Calculated properties

rev-vdW-DF2 run on Os3As2 in P-3m1 finished: volume = 15.7 Å³ per atom
WC run on tetragonal CuO in #131, uniaxial strain ε = -1.6% along [100] finished: volume = 10.7 Å³ per atom; vs measured: unstrained CuO (C2/c): volume = 10.11 Å³/atom (diffraction)
PET-OMAD-S (machine-learned potential) run on monoclinic ordered Hf1.5Ti2.5In in #5 finished: volume = 19.1 Å³ per atom
rVV10 run on triclinic ordered AuTlI1.5Br2.5 in #1 finished: volume = 35.5 Å³ per atom
HISS+SOC run on tetragonal YInSc2Te2 in #99, -0.8% equibiaxial strain in (001) finished: volume = 26.2 Å³ per atom
GFN1-xTB (tight binding) run on tetragonal Al8NP7 in #115, P = 3 GPa finished: volume = 19.5 Å³ per atom
HSEsol run on orthorhombic MnAlSi in #62 finished: volume = 11.5 Å³ per atom
LAK run on orthorhombic CsK2Br3 in #71, P = 2 GPa finished: volume = 36.3 Å³ per atom
DFT-PBEsol run on tetragonal NbCoNiSi2 in #119 finished: volume = 12.6 Å³ per atom
DFT-r2SCAN run on tetragonal ordered InAs0.25P0.25Sb0.5 in #82, uniaxial strain ε = +1% along [001] finished: volume = 31.0 Å³ per atom
DFT-PBEsol run on ZrMo2O8 in C2/c, -0.75% uniaxial strain along [001] finished: volume = 12.9 Å³ per atom; vs measured: unstrained ZrMo2O8 (C2/c): volume = 13.00 Å³/atom (diffraction)
DFT (LDA) run on orthorhombic In2Al2NSb3 in #25 finished: volume = 24.9 Å³ per atom
DFT-HSE06 run on KHClI in Pm, at 8 GPa finished: volume = 22.7 Å³ per atom
r²SCAN+D3(BJ) run on Mg2PN3 in Cmc21 finished: volume = 10.6 Å³ per atom; vs measured: volume = 10.87 Å³/atom (diffraction)
DFT-HSE06 run on trigonal Mo5W4 in #164 finished: volume = 15.6 Å³ per atom
DFT-r2SCAN run on orthorhombic ZrTi2Si6 in #21 finished: volume = 14.9 Å³ per atom